DFT results

With DFT-r2SCAN, we obtain for MnOs2Al3 (Cmmm) (same cell size and shape as MnFe2Al3) a mean distance to the closest neighbouring atom of 2.599 Å and a mean bond length between the Os site and its 12 nearest neighbours of 2.657 Å.
With SCAN, we obtain for ZnCd3SSe2Te (Amm2) (remark: doubtful: it includes the strain energy of another functional's geometry) a formation energy referenced to the Amm2 phases of Cd4SSe2Te and Zn4SSe2Te of 45.88 meV atom⁻¹.
With r2SCAN+rVV10, we obtain for NbRuSi (P-6m2) (+3% biaxial strain in the (10-10) plane) a volume of 15.2 Å³ per atom.
Calculations on fct CoPt (uniaxial strain ε = +2.4% along [110]) with LAK yield a volume of 14.0 Å³ per atom. Experiment gives unstrained CoPt (P4/mmm) a volume of 13.34 Å³/atom (diffraction).
Calculations on Mg3NP (Pm-3m) with DFT (LDA) yield a calculated band gap E_g of 1.69 eV.
Calculations on CaPtAsN (P4/nmm) with DFT-r2SCAN yield a density of 7.927 g/cc, a mean distance to the closest neighbouring atom of 2.091 Å, a cell length a of 3.911 Å, a lattice parameter c of 8.879 Å and a mean bond length between the Pt site and its 8 nearest neighbours of 2.638 Å.
Calculations on Sr2GeO4 (Fddd) with AK13 yield a calculated band gap E_g of 5.99 eV.
Calculations on AgHgPO4 (Pc) with SevenNet-l3i5+D3(BJ) (machine-learned potential) (remark: doubtful: it relaxed to a cell whose proportions differ from the given one's by over 8%) yield a heat of formation of -1.23 eV per atom.
With TASK, we obtain for InTaF6 (Fm-3m) (remark: doubtful) an electron band mass of 8.31 m_0.
With r2SCAN-L, we obtain for BaSr2O3 (P-3m1) a volume of 18.5 Å³ per atom.
Calculations on SrMgZn2Si2 (C2/m) with DFT-PBEsol yield a cell length a of 7.259 Å, a b lattice parameter of 4.212 Å, a lattice parameter c of 7.658 Å, a density of 4.239 g/cc, a mean distance to the closest neighbouring atom of 2.632 Å and a mean nearest-neighbour (NN) distance of zinc for a coordination number of 7 of 2.722 Å.
With rVV10, we obtain for InGa5Se6 (Cm) a calculated band gap E_g of 0.62 eV.
With DFT-PBEsol, we obtain for Sc4Au3In (R-3m) (at 1.5 GPa) (remark: without LO-TO splitting) an ω_max(Γ) of 227 cm^-1.
Calculations on Nb4AsP3 (C2) (under biaxial strain of +0.75% in the (001) plane) with DFT-r2SCAN (remark: without LO-TO splitting) yield an ω_max(Γ) of 384 cm^-1.
Calculations on NaGaSi (P4/nmm) with WC (remark: doubtful) yield a N(E) within ~0.2 eV of E_F of 0.134 states/eV per atom.
With HSE06+D3, we obtain for YHTe2 (P21/m) a calculated band gap E_g of 1.37 eV.
Calculations on Hg2Zn3S4Se (Imm2) with DD-RSH-CAM yield a calculated band gap E_g of 1.80 eV.
With DFT-PBEsol, we obtain for HfNb2Mo3 (P4/mmm) an in-plane ρλ product of 5.745 10⁻¹⁶ Ω m², a ρ_0 × λ (∥ c) of 7.947 10⁻¹⁶ Ω m², a ν (Hill average) of 0.369, a polycrystalline longitudinal sound velocity of 5.152 km/s, an aggregate shear-wave velocity V_S of 2.349 km/s and an elastic-constant Debye temperature T_D of 308.2 K.
Calculations on MgPdTe (F-43m) with DFT-PBEsol yield a volume of 21.1 Å³ per atom.
Calculations on luzonite-type InGa3P4 (P-43m) with DFT-PBEsol yield a maximum zone-centre phonon frequency ω_max of the modelled cell of 356.8 cm^-1 and a formation energy referenced to the F-43m phases of InP and GaP of 20.84 meV atom⁻¹.
Calculations on GaAl2BN4 (Pm) with DFT-HSE06 yield an electron band mass of 0.40 m_0.
With PET-OMAD-S (machine-learned potential), we obtain for InAl4P5 (R3m) (+1% biaxial strain in the (0001) plane, other dimensions held) a ΔE vs. the undeformed cell of 2.521 meV atom⁻¹ and an average in-plane stress (σ_xx + σ_yy)/2 (tensile > 0) of 1.838 GPa.
With DFT (LDA), we obtain for MoIrPt8 (P4/m) (remark: doubtful: it includes the strain energy of another functional's geometry) a formation energy referenced to the I4/m phases of IrPt4 and MoPt4 of -27.67 meV atom⁻¹.
With AM05, we obtain for Ti4WRu3 (P4/mmm) a N(E) within ~0.2 eV of E_F of 0.539 states/eV per atom.
Calculations on IrPdO4 (Cmmm) with DFT-PBEsol (remark: doubtful) yield a volume of 10.7 Å³ per atom.
Calculations on Mg2PtAg (Pmmm) with DFT-r2SCAN yield a volume of 16.7 Å³ per atom.
Calculations on NiAs-type SnCu (P63/mmc) with DFT-PBEsol yield a heat of formation of -0.07 eV per atom.
Calculations on NbRuAl (Cmcm) with TM yield a N(E) within ~0.2 eV of E_F of 0.467 states/eV per atom.
With DFT-HSE06, we obtain for BVO4 (I41/amd) (on the lattice of BTaO4) a calculated minimum direct band gap of 2.008 eV.
With DFT (LDA), we obtain for W3Mn (Cmmm) a net spin moment of 0.37 Bohr magnetons per atom.
With SevenNet-l3i5+D3(BJ) (machine-learned potential), we obtain for MgNbVO2F8 (Cm) a modulus of rigidity (Hill average) of 10.35 GPa, a polycrystalline Young's modulus (Hill) of 27.29 GPa, a maximum zone-centre phonon frequency ω_max of the modelled cell of 1065 cm^-1, a formation energy referenced to the C2/m phases of MgV2O2F8 and MgNb2O2F8 of 1.398 meV atom⁻¹ and a ν (Hill average) of 0.318.
Calculations on HfTiPd2W2 (Imm2) (uniaxial [010] strain of +2.25%, laterally clamped) with rev-vdW-DF2 yield a N(E) within ~0.2 eV of E_F of 1.144 states/eV per atom, a ΔE vs. the undeformed cell of 8.497 meV atom⁻¹ and a uniaxial tensile stress (negative in compression) of 6.717 GPa.